Computed values

InGa3AsBi3 (Amm2), -0.5% biaxial strain parallel to (001) / HSE06 hybrid DFT / volume per atom: 30.9 Å3/atom
Mg3Sb2 (P-3m1) / TM / volume per atom: 25.5 Å3/atom [measured: volume = 26.18 Å³/atom (diffraction)]
cesium silver tin chloride (CsAgSnCl6) (P312) / DFT-LDA / volume per atom: 31.6 Å3/atom
Cd4Zn2Se2Te3S (P1) / Stillinger-Weber (force field) / volume per atom: 28.3 Å3/atom
cesium rubidium potassium antimonide (CsRbKSb) (F-43m) / DFT (PBEsol) / volume per atom: 40.9 Å3/atom
HfMoGe2 (Imm2) / PET-OMat-S (machine-learned potential) / volume per atom: 18.4 Å3/atom
Pt3Au6ZnHg2 (Cmm2), -1% biaxial strain in the (100) plane / GAM / volume per atom: 18.2 Å3/atom
Lu3SeS2 (P-3m1) / DFT (PBEsol) / volume per atom: 19.6 Å3/atom